Computed values

## wurtzite gallium phosphide, (101̄0) surface, t_film = 9.9 Å
HSE06@PBE results
electron affinity: 3.53 eV
lab value: GaP (cubic, F-43m): electron affinity = 4 eV

## PbF₂ (lead fluoride) (space group Fm3̄m), (111) surface, t_film = 17.0 Å
LDA results
electron affinity: 2.62 eV

## AlNbO₄ (aluminum niobate) (space group Pnc2), (010) surface, t_film = 9.2 Å
PBEsol results
electron affinity: 4.45 eV

## Na₂ThF₆ (space group P6̄2m), (101̄0) surface, t_film = 5.2 Å
HSE06 results
electron affinity: 0.97 eV

## TiGe₂O₆ (space group C2), (001) surface, t_film = 11.6 Å
LDA results
electron affinity: 4.91 eV

## wurtzite cadmium sulfide, (112̄0) surface, t_film = 8.3 Å
PBE results
electron affinity: 4.20 eV
lab value: CdS (P63mc): electron affinity = 4.8 eV (single crystal, photoemission)

## WSeTe (space group Imm2), 2D sheet, 2-layer stack
optB86b-vdW results
electron affinity: 3.87 eV

## ordered Hf₀.₅Zr₀.₅O₂ (space group Pmmn), (100) surface, t_film = 7.1 Å
LDA results
electron affinity: 2.61 eV

## ordered In₀.₄Ga₀.₆As (space group C2), (100) surface, t_film = 18.5 Å
AM05 results
electron affinity: 3.64 eV

## LiF (space group Fm-3m), (001) surface, 5.9 Å film
PBE results
electron affinity: 0.77 eV
lab value: LiF (Fm-3m): electron affinity = 1 eV (nanostructure, 15 nm nanocrystalline film on Si(001), not epitaxial, (e)

## BiGaCS (space group R3m), sheet, 2 layers
PBE+D3(BJ) results
remark: doubtful
electron affinity: 5.86 eV

## In3AlP2As2 (space group Cm), (010) surface, 10.4 Å film
PBEsol results
electron affinity: 4.27 eV

## SnS2 (space group Fd-3m), (001) surface, 13.2 Å film
PBE results
electron affinity: 5.16 eV
lab value: SnS2 (2H polytype, hexagonal layered, P-3m1): electron affinity = 4.16 eV (single crystal, (001) face, 300 K, IPES and XPS secondary electron cut-off)

## ordered Hf₀.₅Ti₀.₅O₂ (space group P2₁/m), (010) surface, t_film = 3.8 Å
HSEsol results
electron affinity: 3.00 eV

## α-cristobalite silica (space group P4₁2₁2), (001) surface, t_film = 7.0 Å
PBE+D3 results
electron affinity: 3.86 eV
lab value: SiO2 (amorphous): electron affinity = 0.9 eV (300 K, approximate)

## AuSbTe₂ (space group R3m), (112̄0) surface, t_film = 4.1 Å
PBE+D3(BJ) results
electron affinity: 3.86 eV